formula  symmetry  method  atomic volume [A^3/atom]  measured
Ca₂ZnN  Cmcm  DFT (r2SCAN)  20.4  -
LaIrSi  P2₁3  DFT (r2SCAN)  21.9  volume = 21.47 Å³/atom (diffraction)
Mo₄N₃  Imm2  DFT (r2SCAN)  10.8  -
Ca2AlTaO6  P21/c  r²SCANh  11.0  -
Sr₃Al₂As₄  C2/c  r²SCANh  26.9  -
PdTeI  P4₂/mmc  r²SCAN+rVV10  29.3  -
TlV₃O₉  C2/c  DFT (r2SCAN)  17.4  -
antifluorite Li₂S  Fm3̄m  r²SCAN+rVV10  15.2  volume = 15.62 Å³/atom (diffraction)